Relaxed structures from a DFT study of Au on Mo's site in MoTe2 (P63/mmc)

They can include metastable forms and reference structures, such as a clean host or a free molecule. Learned potentials proposed many of the starting structures, and made any amorphous part.

A periodic cell (AuMo17Te36, charge -1), relaxed in r2SCAN+rVV10:
54
Lattice="10.6266 0 0 5.3133 9.2029 0 0 0 14.1809" pbc="T T T"
Te 5.351 0.989 1.56
Te 10.593 4.295 1.582
Te 12.395 7.261 1.618
Te 7.025 4.116 1.707
Te 8.89 7.253 1.698
Te 3.45 4.065 1.811
Te 5.323 7.209 1.82
Te 1.917 1.046 1.863
Te 8.787 1.116 1.887
Mo 8.803 5.191 3.413
Mo 5.288 5.103 3.537
Mo 12.328 5.36 3.488
Mo 10.694 8.254 3.533
Mo 3.841 1.972 3.569
Mo 6.813 2.058 3.557
Mo 7.229 8.124 3.599
Mo 14.024 8.112 3.579
Au 10.675 1.339 3.746
Te 10.646 3.979 5.053
Te 3.433 4.095 5.257
Te 7.102 4.138 5.287
Te 8.976 7.073 5.35
Te 5.316 7.157 5.324
Te 2.075 0.918 5.439
Te 8.628 1.001 5.364
Te 12.352 7.167 5.443
Te 5.351 0.966 5.551
Te 3.547 2.065 8.844
Te 7.084 2.068 8.848
Te 10.628 2.066 8.828
Te 5.309 5.126 8.827
Te 8.856 5.118 8.839
Te 12.387 5.12 8.832
Te 7.083 8.182 8.832
Te 14.17 8.194 8.832
Te 10.621 8.189 8.854
Mo 1.774 1.036 10.622
Mo 5.318 1.042 10.637
Mo 8.865 1.042 10.626
Mo 3.544 4.113 10.63
Mo 7.079 4.115 10.634
Mo 10.626 4.11 10.643
Mo 5.314 7.17 10.628
Mo 8.85 7.166 10.634
Mo 12.407 7.168 10.629
Te 3.536 2.06 12.423
Te 7.094 2.061 12.423
Te 10.629 2.053 12.427
Te 5.305 5.132 12.435
Te 8.844 5.126 12.441
Te 12.399 5.125 12.432
Te 7.077 8.195 12.424
Te 10.625 8.185 12.414
Te 14.174 8.198 12.422

A periodic cell (AuMo17Te36, charge -1, atomic moments summing to 1.8 μB), relaxed in r2SCAN+rVV10:
54
Lattice="10.6266 0 0 5.3133 9.2029 0 0 0 14.1809" pbc="T T T"
Te 5.344 0.973 1.557
Te 10.6 4.293 1.579
Te 12.406 7.253 1.644
Te 8.878 7.254 1.67
Te 3.504 4.074 1.79
Te 7.076 4.1 1.751
Te 5.324 7.209 1.809
Te 1.894 1.072 1.859
Te 8.761 1.112 1.867
Mo 5.312 5.12 3.535
Mo 8.843 5.274 3.456
Mo 12.349 5.301 3.457
Mo 10.662 8.235 3.53
Mo 3.836 1.948 3.566
Mo 6.806 2.02 3.567
Mo 7.225 8.14 3.589
Mo 14.05 8.143 3.576
Au 10.637 1.349 3.73
Te 10.609 3.983 5.083
Te 3.462 4.094 5.242
Te 7.119 4.128 5.285
Te 5.316 7.161 5.33
Te 2.04 0.955 5.41
Te 8.608 0.989 5.393
Te 8.94 7.122 5.387
Te 12.35 7.122 5.401
Te 5.336 0.941 5.558
Te 3.545 2.065 8.845
Te 7.083 2.067 8.847
Te 10.628 2.065 8.831
Te 5.309 5.126 8.828
Te 8.86 5.119 8.833
Te 12.39 5.119 8.834
Te 7.083 8.187 8.836
Te 14.168 8.191 8.832
Te 10.625 8.186 8.855
Mo 1.772 1.039 10.627
Mo 5.316 1.041 10.636
Mo 8.864 1.039 10.626
Mo 3.546 4.112 10.632
Mo 7.083 4.118 10.631
Mo 10.627 4.111 10.643
Mo 5.313 7.171 10.629
Mo 8.851 7.164 10.633
Mo 12.409 7.166 10.633
Te 3.537 2.059 12.425
Te 7.092 2.062 12.421
Te 10.627 2.056 12.429
Te 5.309 5.131 12.436
Te 8.848 5.125 12.437
Te 12.401 5.124 12.437
Te 7.078 8.194 12.423
Te 10.627 8.184 12.415
Te 14.173 8.198 12.425

A periodic cell (AuMo17Te36, charge +1), relaxed in r2SCAN+rVV10:
54
Lattice="10.6266 0 0 5.3133 9.2029 0 0 0 14.1809" pbc="T T T"
Te 12.359 7.221 1.549
Te 5.351 0.965 1.552
Te 8.933 7.205 1.643
Te 1.893 0.961 1.847
Te 3.463 4.045 1.81
Te 7.078 4.101 1.769
Te 10.64 4.24 1.84
Te 5.318 7.148 1.765
Te 8.769 0.966 1.884
Mo 3.82 1.919 3.542
Mo 6.83 2.007 3.542
Au 10.652 2.078 3.543
Mo 5.28 5.098 3.543
Mo 8.782 5.289 3.542
Mo 12.438 5.425 3.542
Mo 7.194 8.024 3.542
Mo 14.008 7.969 3.542
Mo 10.686 8.218 3.541
Te 1.891 0.96 5.239
Te 8.767 0.968 5.201
Te 10.643 4.241 5.242
Te 3.462 4.045 5.275
Te 7.08 4.1 5.316
Te 5.317 7.147 5.321
Te 8.934 7.204 5.44
Te 5.346 0.965 5.531
Te 12.362 7.226 5.533
Te 3.537 2.046 8.839
Te 7.089 2.048 8.843
Te 10.626 2.045 8.831
Te 5.309 5.107 8.833
Te 8.851 5.108 8.838
Te 12.396 5.108 8.839
Te 7.079 8.178 8.839
Te 14.176 8.183 8.839
Te 10.623 8.182 8.861
Mo 1.77 1.026 10.632
Mo 5.317 1.036 10.634
Mo 8.866 1.03 10.632
Mo 3.545 4.093 10.632
Mo 7.081 4.096 10.633
Mo 10.627 4.09 10.631
Mo 5.316 7.153 10.631
Mo 8.85 7.156 10.632
Mo 12.41 7.157 10.63
Te 3.537 2.046 12.425
Te 7.091 2.049 12.425
Te 10.626 2.045 12.432
Te 5.308 5.11 12.431
Te 8.852 5.108 12.425
Te 12.396 5.108 12.424
Te 7.079 8.178 12.424
Te 10.626 8.178 12.405
Te 14.175 8.182 12.421

A periodic cell (AuMo17Te36, charge +1, atomic moments summing to 1.8 μB), relaxed in r2SCAN+rVV10:
54
Lattice="10.6266 0 0 5.3133 9.2029 0 0 0 14.1809" pbc="T T T"
Te 5.321 0.965 1.586
Te 8.913 7.197 1.627
Te 12.35 7.2 1.6
Te 5.318 7.16 1.749
Te 1.873 0.968 1.841
Te 3.523 4.082 1.799
Te 7.1 4.09 1.765
Te 10.629 4.211 1.833
Te 8.752 0.963 1.853
Mo 3.768 1.96 3.541
Mo 6.862 2.009 3.541
Au 10.624 2.056 3.542
Mo 5.335 5.129 3.542
Mo 8.802 5.319 3.544
Mo 12.43 5.349 3.541
Mo 7.207 8.024 3.54
Mo 14.053 8.002 3.541
Mo 10.645 8.203 3.542
Te 1.872 0.97 5.242
Te 8.751 0.962 5.229
Te 3.523 4.08 5.283
Te 7.1 4.088 5.319
Te 10.628 4.213 5.252
Te 5.319 7.159 5.334
Te 5.321 0.965 5.496
Te 8.911 7.202 5.457
Te 12.351 7.198 5.484
Te 3.537 2.047 8.841
Te 7.087 2.048 8.843
Te 10.625 2.044 8.831
Te 5.312 5.11 8.834
Te 8.854 5.109 8.841
Te 12.398 5.108 8.838
Te 7.08 8.181 8.841
Te 14.172 8.182 8.84
Te 10.626 8.183 8.856
Mo 1.768 1.029 10.633
Mo 5.316 1.034 10.634
Mo 8.864 1.029 10.632
Mo 3.548 4.095 10.632
Mo 7.084 4.096 10.634
Mo 10.63 4.088 10.631
Mo 5.316 7.156 10.631
Mo 8.853 7.158 10.632
Mo 12.408 7.157 10.632
Te 3.537 2.047 12.425
Te 7.088 2.047 12.425
Te 10.625 2.045 12.432
Te 5.311 5.112 12.431
Te 8.855 5.108 12.424
Te 12.397 5.108 12.424
Te 7.08 8.181 12.423
Te 10.628 8.178 12.41
Te 14.172 8.181 12.422

A periodic cell (AuMo17Te36, charge +3), relaxed in r2SCAN+rVV10:
54
Lattice="10.6266 0 0 5.3133 9.2029 0 0 0 14.1809" pbc="T T T"
Te 5.314 0.973 1.622
Te 8.916 7.193 1.576
Te 12.355 7.189 1.619
Te 7.088 4.093 1.735
Te 5.313 7.168 1.733
Te 1.881 0.904 1.82
Te 3.531 4.086 1.774
Te 10.584 4.252 1.832
Te 8.803 0.991 1.87
Mo 3.719 1.986 3.541
Mo 6.894 2.039 3.538
Au 10.74 2.107 3.54
Mo 5.349 5.14 3.541
Mo 12.449 5.31 3.542
Mo 8.707 5.351 3.541
Mo 7.21 7.941 3.541
Mo 14.07 8.012 3.543
Mo 10.624 8.178 3.541
Te 8.802 0.992 5.211
Te 1.882 0.906 5.259
Te 3.533 4.083 5.309
Te 7.09 4.088 5.343
Te 10.582 4.252 5.252
Te 5.316 7.164 5.35
Te 5.318 0.973 5.458
Te 8.916 7.193 5.506
Te 12.354 7.187 5.466
Te 3.536 2.046 8.841
Te 7.085 2.046 8.838
Te 10.623 2.042 8.831
Te 5.309 5.109 8.834
Te 8.849 5.106 8.844
Te 12.397 5.107 8.84
Te 7.076 8.181 8.846
Te 14.17 8.181 8.838
Te 10.626 8.184 8.86
Mo 1.765 1.03 10.636
Mo 5.319 1.039 10.633
Mo 8.861 1.027 10.633
Mo 3.549 4.096 10.633
Mo 7.077 4.092 10.635
Mo 10.628 4.085 10.631
Mo 5.309 7.153 10.631
Mo 8.849 7.157 10.633
Mo 12.412 7.157 10.634
Te 3.537 2.048 12.426
Te 7.086 2.045 12.429
Te 10.622 2.044 12.435
Te 5.308 5.11 12.433
Te 8.852 5.105 12.421
Te 12.395 5.106 12.425
Te 7.075 8.178 12.422
Te 10.629 8.179 12.407
Te 14.17 8.18 12.427

A periodic cell (AuMo17Te36, charge -3), relaxed in r2SCAN+rVV10:
54
Lattice="10.6266 0 0 5.3133 9.2029 0 0 0 14.1809" pbc="T T T"
Te 5.338 0.954 1.557
Te 8.896 7.169 1.688
Te 12.363 7.177 1.663
Te 1.966 1.007 1.776
Te 8.678 1.037 1.794
Te 3.49 4.082 1.811
Te 7.095 4.116 1.773
Te 10.605 4.134 1.77
Te 5.323 7.167 1.78
Mo 3.813 1.964 3.549
Mo 6.812 2.037 3.547
Mo 5.309 5.114 3.544
Mo 8.867 5.25 3.537
Mo 12.341 5.28 3.538
Mo 10.639 8.209 3.544
Au 10.633 1.141 3.562
Mo 7.238 8.107 3.551
Mo 14.026 8.081 3.55
Te 1.978 0.996 5.329
Te 8.665 1.027 5.311
Te 3.486 4.085 5.276
Te 7.1 4.118 5.307
Te 10.603 4.102 5.28
Te 5.323 7.161 5.32
Te 8.902 7.16 5.401
Te 12.358 7.164 5.424
Te 5.339 0.949 5.534
Te 3.541 2.054 8.839
Te 7.086 2.055 8.848
Te 10.627 2.054 8.841
Te 5.308 5.116 8.823
Te 8.855 5.11 8.819
Te 12.391 5.109 8.821
Te 7.079 8.175 8.837
Te 14.17 8.181 8.833
Te 10.624 8.176 8.858
Mo 1.782 1.026 10.634
Mo 5.312 1.039 10.637
Mo 8.857 1.025 10.634
Mo 3.541 4.1 10.636
Mo 7.085 4.109 10.636
Mo 10.623 4.114 10.64
Mo 8.845 7.14 10.636
Mo 12.411 7.146 10.635
Mo 5.311 7.155 10.636
Te 3.542 2.054 12.435
Te 7.088 2.054 12.43
Te 10.627 2.05 12.428
Te 5.307 5.117 12.448
Te 12.394 5.111 12.448
Te 7.081 8.179 12.43
Te 10.625 8.175 12.416
Te 14.17 8.184 12.434
Te 8.851 5.111 12.456

A periodic cell (AuMo17Te36, charge -2, atomic moments summing to 0.9 μB), relaxed in r2SCAN+rVV10 with forces of up to 0.10 eV/Å left:
54
Lattice="10.6266 0 0 5.3133 9.2029 0 0 0 14.1809" pbc="T T T"
Te 5.341 0.975 1.545
Te 10.608 4.231 1.631
Te 12.387 7.242 1.638
Te 8.894 7.23 1.68
Te 1.923 1.04 1.833
Te 3.47 4.071 1.824
Te 7.081 4.106 1.761
Te 5.325 7.194 1.809
Te 8.743 1.089 1.852
Mo 5.308 5.113 3.541
Mo 8.863 5.255 3.478
Mo 12.319 5.335 3.494
Mo 10.676 8.247 3.54
Mo 3.84 1.942 3.563
Mo 6.798 2.018 3.557
Mo 7.235 8.118 3.58
Mo 14.026 8.105 3.573
Au 10.649 1.245 3.676
Te 10.629 4.02 5.137
Te 3.45 4.09 5.242
Te 7.118 4.125 5.288
Te 5.321 7.159 5.322
Te 2.031 0.953 5.399
Te 8.638 1.006 5.357
Te 8.944 7.131 5.39
Te 12.351 7.156 5.432
Te 5.341 0.959 5.568
Te 3.544 2.061 8.841
Te 7.086 2.064 8.848
Te 10.629 2.061 8.834
Te 5.309 5.121 8.823
Te 8.86 5.114 8.828
Te 12.387 5.116 8.827
Te 7.084 8.18 8.836
Te 14.172 8.191 8.832
Te 10.622 8.184 8.855
Mo 1.777 1.033 10.628
Mo 5.316 1.04 10.635
Mo 8.864 1.037 10.63
Mo 3.544 4.108 10.63
Mo 7.083 4.115 10.632
Mo 10.625 4.111 10.643
Mo 5.313 7.162 10.63
Mo 8.851 7.154 10.635
Mo 12.409 7.162 10.63
Te 3.54 2.059 12.427
Te 7.091 2.06 12.425
Te 10.629 2.053 12.431
Te 5.307 5.124 12.439
Te 8.85 5.12 12.447
Te 12.399 5.122 12.439
Te 7.079 8.188 12.425
Te 10.627 8.182 12.415
Te 14.174 8.192 12.426

A periodic cell (AuMo17Te36, atomic moments summing to 1 μB), relaxed in r2SCAN+rVV10 with forces of up to 0.13 eV/Å left:
54
Lattice="10.6266 0 0 5.3133 9.2029 0 0 0 14.1809" pbc="T T T"
Te 5.353 0.976 1.564
Te 10.592 4.288 1.622
Te 12.402 7.242 1.632
Te 7.039 4.109 1.714
Te 8.883 7.258 1.675
Te 3.499 4.072 1.785
Te 5.322 7.215 1.815
Te 1.913 1.064 1.857
Te 8.762 1.114 1.874
Mo 8.797 5.238 3.429
Mo 5.311 5.11 3.536
Mo 12.366 5.309 3.477
Mo 10.678 8.229 3.529
Mo 3.836 1.968 3.564
Mo 6.805 2.048 3.565
Mo 7.233 8.146 3.592
Mo 14.039 8.139 3.573
Au 10.653 1.378 3.736
Te 10.616 3.965 5.048
Te 3.47 4.095 5.261
Te 7.103 4.13 5.296
Te 5.32 7.163 5.325
Te 2.05 0.948 5.415
Te 8.608 0.995 5.374
Te 8.957 7.093 5.373
Te 12.354 7.138 5.419
Te 5.335 0.945 5.548
Te 3.546 2.066 8.848
Te 7.082 2.067 8.848
Te 10.628 2.063 8.829
Te 5.309 5.125 8.833
Te 8.857 5.118 8.842
Te 12.391 5.119 8.84
Te 7.083 8.184 8.834
Te 14.169 8.191 8.834
Te 10.624 8.188 8.857
Mo 1.772 1.037 10.625
Mo 5.317 1.042 10.638
Mo 8.865 1.039 10.624
Mo 3.546 4.112 10.636
Mo 7.081 4.115 10.636
Mo 10.627 4.106 10.642
Mo 5.314 7.172 10.63
Mo 8.851 7.167 10.634
Mo 12.407 7.168 10.634
Te 3.535 2.057 12.424
Te 7.094 2.059 12.421
Te 10.627 2.051 12.427
Te 5.308 5.132 12.435
Te 8.847 5.125 12.435
Te 12.398 5.123 12.432
Te 7.078 8.194 12.424
Te 10.626 8.185 12.414
Te 14.173 8.198 12.423

A periodic cell (AuMo17Te36, atomic moments summing to 2.5 μB), relaxed in r2SCAN+rVV10:
54
Lattice="10.6266 0 0 5.3133 9.2029 0 0 0 14.1809" pbc="T T T"
Te 5.333 0.958 1.566
Te 8.9 7.211 1.649
Te 12.385 7.219 1.635
Te 1.937 1.03 1.803
Te 8.704 1.063 1.812
Te 3.515 4.085 1.797
Te 7.074 4.105 1.757
Te 10.606 4.201 1.788
Te 5.323 7.202 1.788
Mo 5.319 5.126 3.54
Mo 8.797 5.298 3.512
Mo 12.401 5.327 3.511
Mo 10.653 8.203 3.538
Au 10.634 1.374 3.616
Mo 3.814 1.963 3.552
Mo 6.818 2.027 3.552
Mo 7.24 8.117 3.557
Mo 14.045 8.129 3.554
Te 10.613 4.07 5.119
Te 8.647 1.017 5.337
Te 3.5 4.095 5.272
Te 7.092 4.115 5.312
Te 5.322 7.183 5.316
Te 1.996 0.983 5.352
Te 8.923 7.159 5.421
Te 12.365 7.169 5.434
Te 5.33 0.945 5.532
Te 3.542 2.064 8.845
Te 7.084 2.065 8.846
Te 10.626 2.058 8.829
Te 5.31 5.128 8.831
Te 8.857 5.119 8.836
Te 12.393 5.119 8.835
Te 7.082 8.189 8.839
Te 14.169 8.193 8.836
Te 10.626 8.19 8.854
Mo 1.771 1.04 10.63
Mo 5.316 1.043 10.636
Mo 8.864 1.04 10.63
Mo 3.546 4.113 10.633
Mo 7.083 4.116 10.634
Mo 10.628 4.103 10.634
Mo 5.314 7.171 10.631
Mo 8.855 7.166 10.633
Mo 12.407 7.167 10.632
Te 3.539 2.061 12.424
Te 7.089 2.062 12.422
Te 10.626 2.055 12.431
Te 5.31 5.129 12.434
Te 8.854 5.121 12.43
Te 12.395 5.12 12.43
Te 7.081 8.192 12.422
Te 10.627 8.187 12.413
Te 14.171 8.195 12.425

A periodic cell (AuMo17Te36, charge +2, atomic moments summing to 0.9 μB), relaxed in r2SCAN+rVV10:
54
Lattice="10.6266 0 0 5.3133 9.2029 0 0 0 14.1809" pbc="T T T"
Te 5.325 0.968 1.591
Te 8.918 7.197 1.626
Te 12.348 7.199 1.582
Te 1.874 0.95 1.838
Te 3.495 4.065 1.782
Te 7.079 4.096 1.765
Te 10.621 4.227 1.837
Te 5.31 7.16 1.754
Te 8.765 0.966 1.862
Mo 3.764 1.965 3.542
Mo 6.861 2.013 3.543
Au 10.645 2.067 3.542
Mo 5.29 5.116 3.543
Mo 8.766 5.307 3.544
Mo 12.45 5.364 3.543
Mo 7.191 8.007 3.542
Mo 14.023 7.989 3.542
Mo 10.654 8.199 3.543
Te 1.875 0.949 5.249
Te 8.766 0.966 5.221
Te 10.621 4.226 5.247
Te 3.496 4.064 5.304
Te 7.079 4.095 5.322
Te 5.311 7.158 5.331
Te 5.323 0.966 5.495
Te 8.918 7.197 5.46
Te 12.351 7.201 5.503
Te 3.537 2.047 8.84
Te 7.087 2.048 8.841
Te 10.625 2.045 8.831
Te 5.311 5.11 8.834
Te 8.852 5.109 8.84
Te 12.397 5.108 8.84
Te 7.079 8.181 8.841
Te 14.174 8.182 8.839
Te 10.627 8.184 8.86
Mo 1.769 1.029 10.633
Mo 5.317 1.038 10.634
Mo 8.865 1.03 10.632
Mo 3.547 4.095 10.632
Mo 7.082 4.096 10.633
Mo 10.628 4.088 10.631
Mo 5.315 7.156 10.63
Mo 8.852 7.157 10.632
Mo 12.411 7.157 10.632
Te 3.537 2.047 12.425
Te 7.089 2.048 12.426
Te 10.625 2.044 12.432
Te 5.31 5.112 12.429
Te 8.853 5.108 12.424
Te 12.396 5.108 12.424
Te 7.079 8.18 12.423
Te 10.628 8.18 12.406
Te 14.173 8.181 12.423

A periodic cell (AuMo17Te36, charge +3), relaxed in r2SCAN+rVV10:
54
Lattice="10.6266 0 0 5.3133 9.2029 0 0 0 14.1809" pbc="T T T"
Te 5.312 0.966 1.595
Te 8.914 7.19 1.563
Te 12.347 7.183 1.592
Te 3.533 4.086 1.746
Te 7.094 4.085 1.728
Te 5.311 7.173 1.726
Te 1.882 0.93 1.83
Te 8.774 0.969 1.822
Te 10.608 4.238 1.83
Mo 3.753 2.005 3.524
Mo 6.889 2.012 3.524
Au 10.645 2.06 3.523
Mo 5.33 5.126 3.524
Mo 8.725 5.344 3.522
Mo 12.48 5.322 3.526
Mo 7.219 7.953 3.523
Mo 14.046 8.015 3.526
Mo 10.618 8.174 3.524
Te 1.884 0.931 5.219
Te 8.775 0.969 5.227
Te 10.605 4.238 5.215
Te 3.535 4.083 5.304
Te 7.095 4.081 5.318
Te 5.316 7.168 5.323
Te 5.312 0.965 5.455
Te 8.913 7.188 5.483
Te 12.347 7.183 5.459
Te 3.543 2.04 8.816
Te 7.091 2.04 8.815
Te 10.63 2.035 8.807
Te 5.317 5.104 8.808
Te 8.858 5.099 8.819
Te 12.404 5.098 8.817
Te 7.083 8.174 8.819
Te 10.633 8.177 8.84
Te 14.177 8.173 8.816
Mo 1.773 1.023 10.612
Mo 5.324 1.033 10.611
Mo 8.869 1.021 10.61
Mo 3.557 4.089 10.61
Mo 7.086 4.087 10.611
Mo 10.636 4.077 10.609
Mo 5.319 7.146 10.609
Mo 8.855 7.149 10.611
Mo 12.419 7.148 10.611
Te 3.543 2.042 12.405
Te 7.093 2.04 12.407
Te 10.63 2.036 12.413
Te 5.318 5.105 12.411
Te 8.86 5.098 12.403
Te 12.403 5.099 12.405
Te 7.083 8.173 12.403
Te 10.635 8.172 12.384
Te 14.177 8.172 12.406

A periodic cell (AuMo17Te36, charge +3), relaxed in r2SCAN+rVV10 with forces of up to 0.16 eV/Å left:
54
Lattice="10.6266 0 0 5.3133 9.2029 0 0 0 14.1809" pbc="T T T"
Te 8.89 7.192 1.627
Te 5.293 0.986 1.704
Te 12.348 7.186 1.702
Te 1.848 0.849 1.828
Te 3.49 4.077 1.841
Te 7.04 4.095 1.76
Te 10.505 4.271 1.84
Te 5.285 7.141 1.759
Te 8.851 1.031 1.971
Mo 3.617 1.951 3.589
Mo 6.898 2.086 3.585
Au 10.913 2.217 3.592
Mo 5.338 5.143 3.59
Mo 8.64 5.338 3.588
Mo 12.348 5.257 3.588
Mo 7.159 7.908 3.589
Mo 14.104 8.01 3.591
Mo 10.604 8.179 3.589
Te 8.859 1.035 5.204
Te 1.855 0.848 5.346
Te 3.49 4.076 5.338
Te 10.505 4.276 5.342
Te 7.044 4.09 5.417
Te 5.285 7.138 5.422
Te 5.299 0.987 5.471
Te 12.345 7.183 5.478
Te 8.891 7.19 5.55
Te 3.539 2.04 8.881
Te 7.089 2.041 8.878
Te 10.627 2.039 8.873
Te 5.308 5.103 8.878
Te 8.85 5.102 8.886
Te 12.399 5.106 8.879
Te 7.078 8.175 8.888
Te 10.63 8.181 8.898
Te 14.171 8.18 8.877
Mo 1.769 1.025 10.679
Mo 5.322 1.033 10.675
Mo 8.864 1.023 10.677
Mo 3.546 4.09 10.676
Mo 7.08 4.085 10.679
Mo 10.631 4.082 10.673
Mo 5.31 7.151 10.673
Mo 8.853 7.154 10.675
Mo 12.414 7.155 10.676
Te 3.541 2.043 12.473
Te 7.09 2.04 12.476
Te 10.626 2.041 12.479
Te 5.307 5.105 12.474
Te 8.853 5.102 12.463
Te 12.396 5.105 12.472
Te 7.077 8.172 12.466
Te 10.632 8.176 12.453
Te 14.172 8.178 12.474

A periodic cell (AuMo17Te36, charge +2, atomic moments summing to 0.9 μB), relaxed in r2SCAN+rVV10:
54
Lattice="10.6266 0 0 5.3133 9.2029 0 0 0 14.1809" pbc="T T T"
Te 5.381 0.984 1.624
Te 8.974 7.209 1.56
Te 12.416 7.198 1.643
Te 7.161 4.094 1.74
Te 5.384 7.167 1.731
Te 1.945 0.902 1.816
Te 3.598 4.097 1.787
Te 10.627 4.272 1.8
Te 8.904 1.016 1.894
Mo 3.773 1.983 3.537
Mo 6.966 2.035 3.539
Au 10.873 2.179 3.538
Mo 5.429 5.149 3.539
Mo 12.473 5.292 3.539
Mo 8.776 5.381 3.539
Mo 7.29 7.933 3.539
Mo 14.155 8.034 3.537
Mo 10.658 8.187 3.539
Te 8.905 1.017 5.183
Te 1.948 0.901 5.262
Te 3.598 4.095 5.289
Te 7.163 4.091 5.337
Te 10.629 4.268 5.275
Te 5.383 7.164 5.347
Te 12.419 7.2 5.434
Te 5.377 0.984 5.451
Te 8.976 7.208 5.519
Te 3.543 2.053 8.836
Te 7.093 2.054 8.84
Te 10.632 2.053 8.83
Te 5.315 5.116 8.835
Te 8.856 5.116 8.845
Te 12.403 5.115 8.836
Te 7.084 8.188 8.845
Te 14.177 8.19 8.836
Te 10.635 8.191 8.857
Mo 1.776 1.038 10.633
Mo 5.322 1.044 10.632
Mo 8.872 1.037 10.631
Mo 3.552 4.1 10.631
Mo 7.087 4.101 10.634
Mo 10.636 4.095 10.631
Mo 5.319 7.163 10.63
Mo 8.86 7.166 10.632
Mo 12.417 7.164 10.631
Te 3.544 2.053 12.427
Te 7.094 2.053 12.425
Te 10.632 2.052 12.432
Te 5.313 5.118 12.428
Te 8.858 5.114 12.419
Te 12.403 5.115 12.425
Te 7.083 8.187 12.419
Te 10.637 8.187 12.407
Te 14.177 8.189 12.424

A periodic cell (AuMo17Te36, charge +2, atomic moments summing to 0.9 μB), relaxed in r2SCAN+rVV10 with forces of up to 0.25 eV/Å left:
54
Lattice="10.6266 0 0 5.3133 9.2029 0 0 0 14.1809" pbc="T T T"
Te 8.905 7.192 1.575
Te 5.302 0.977 1.654
Te 7.066 4.086 1.741
Te 5.301 7.141 1.737
Te 12.347 7.175 1.662
Te 1.866 0.84 1.779
Te 3.505 4.071 1.808
Te 10.514 4.271 1.777
Te 8.88 1.036 1.982
Mo 3.636 1.937 3.548
Mo 6.882 2.05 3.549
Au 11.037 2.286 3.546
Mo 5.346 5.133 3.548
Mo 12.349 5.251 3.549
Mo 8.68 5.355 3.548
Mo 7.199 7.909 3.548
Mo 14.086 8.003 3.547
Mo 10.598 8.172 3.549
Te 8.879 1.038 5.115
Te 1.865 0.839 5.317
Te 3.506 4.071 5.288
Te 10.514 4.269 5.318
Te 5.298 0.975 5.443
Te 7.068 4.085 5.354
Te 5.299 7.138 5.36
Te 12.35 7.176 5.436
Te 8.906 7.189 5.522
Te 10.621 2.043 8.848
Te 14.166 8.182 8.849
Te 3.534 2.043 8.852
Te 7.085 2.041 8.852
Te 5.303 5.105 8.852
Te 8.845 5.106 8.86
Te 12.393 5.106 8.852
Te 7.073 8.176 8.86
Te 10.626 8.182 8.868
Mo 1.766 1.028 10.648
Mo 5.314 1.034 10.646
Mo 8.86 1.026 10.647
Mo 3.539 4.089 10.648
Mo 7.077 4.088 10.649
Mo 10.626 4.086 10.647
Mo 5.306 7.154 10.645
Mo 8.851 7.157 10.646
Mo 12.406 7.155 10.646
Te 3.535 2.043 12.443
Te 7.086 2.041 12.444
Te 10.621 2.042 12.447
Te 5.302 5.107 12.443
Te 8.846 5.106 12.433
Te 12.392 5.107 12.443
Te 7.073 8.174 12.431
Te 10.627 8.179 12.421
Te 14.166 8.182 12.441

A periodic cell (AuMo17Te36, atomic moments summing to 0.9 μB), relaxed in r2SCAN+rVV10:
54
Lattice="10.6266 0 0 5.3133 9.2029 0 0 0 14.1809" pbc="T T T"
Te 5.329 0.96 1.558
Te 8.928 7.197 1.623
Te 12.348 7.207 1.561
Te 1.88 0.973 1.846
Te 3.495 4.066 1.812
Te 7.1 4.095 1.78
Te 10.642 4.217 1.837
Te 5.323 7.163 1.778
Te 8.754 0.96 1.88
Mo 3.793 1.928 3.542
Mo 6.815 1.987 3.541
Au 10.634 2.068 3.543
Mo 5.311 5.111 3.542
Mo 8.824 5.32 3.545
Mo 12.419 5.391 3.542
Mo 7.242 8.041 3.54
Mo 13.987 7.971 3.544
Mo 10.671 8.213 3.542
Te 1.879 0.974 5.238
Te 8.753 0.963 5.206
Te 10.641 4.221 5.249
Te 3.495 4.066 5.272
Te 7.101 4.096 5.305
Te 5.322 7.163 5.308
Te 5.33 0.962 5.525
Te 8.924 7.207 5.461
Te 12.346 7.208 5.525
Te 3.537 2.046 8.838
Te 7.089 2.049 8.842
Te 10.626 2.045 8.829
Te 5.31 5.108 8.828
Te 8.852 5.108 8.838
Te 12.398 5.108 8.838
Te 7.078 8.18 8.838
Te 14.176 8.183 8.838
Te 10.624 8.181 8.859
Mo 1.77 1.027 10.631
Mo 5.316 1.036 10.634
Mo 8.866 1.029 10.631
Mo 3.547 4.094 10.632
Mo 7.081 4.097 10.632
Mo 10.628 4.09 10.63
Mo 5.317 7.152 10.631
Mo 8.849 7.156 10.632
Mo 12.409 7.157 10.631
Te 3.537 2.047 12.426
Te 7.091 2.049 12.425
Te 10.626 2.045 12.432
Te 5.309 5.11 12.435
Te 8.853 5.107 12.425
Te 12.397 5.108 12.424
Te 7.079 8.18 12.425
Te 10.625 8.178 12.407
Te 14.176 8.182 12.421

A periodic cell (AuMo17Te36, charge -2, atomic moments summing to 0.9 μB), relaxed in r2SCAN+rVV10:
54
Lattice="10.6266 0 0 5.3133 9.2029 0 0 0 14.1809" pbc="T T T"
Te 5.344 0.984 1.556
Te 10.607 4.259 1.589
Te 12.397 7.262 1.631
Te 7.062 4.114 1.737
Te 8.887 7.246 1.682
Te 1.895 1.058 1.849
Te 3.472 4.072 1.82
Te 5.325 7.208 1.81
Te 8.773 1.111 1.873
Mo 5.308 5.122 3.535
Mo 8.846 5.239 3.451
Mo 12.321 5.345 3.475
Mo 10.686 8.251 3.534
Mo 3.823 1.942 3.565
Mo 6.812 2.04 3.556
Mo 7.225 8.13 3.589
Mo 14.033 8.115 3.578
Au 10.654 1.307 3.727
Te 10.635 3.985 5.074
Te 3.447 4.096 5.235
Te 7.113 4.137 5.287
Te 5.32 7.161 5.327
Te 2.045 0.937 5.429
Te 8.62 0.996 5.374
Te 8.953 7.113 5.372
Te 12.349 7.15 5.427
Te 5.342 0.962 5.555
Te 3.545 2.065 8.841
Te 7.084 2.068 8.847
Te 10.629 2.068 8.83
Te 5.308 5.125 8.821
Te 8.859 5.119 8.83
Te 12.385 5.12 8.828
Te 7.084 8.183 8.834
Te 14.171 8.195 8.831
Te 10.622 8.187 8.852
Mo 1.776 1.037 10.624
Mo 5.317 1.043 10.635
Mo 8.865 1.043 10.627
Mo 3.544 4.113 10.628
Mo 7.081 4.119 10.631
Mo 10.624 4.115 10.644
Mo 5.314 7.167 10.629
Mo 8.851 7.161 10.634
Mo 12.407 7.167 10.629
Te 3.539 2.062 12.425
Te 7.092 2.064 12.424
Te 10.629 2.057 12.429
Te 5.305 5.13 12.438
Te 8.846 5.126 12.446
Te 12.4 5.127 12.437
Te 7.078 8.194 12.424
Te 10.627 8.186 12.417
Te 14.174 8.198 12.424
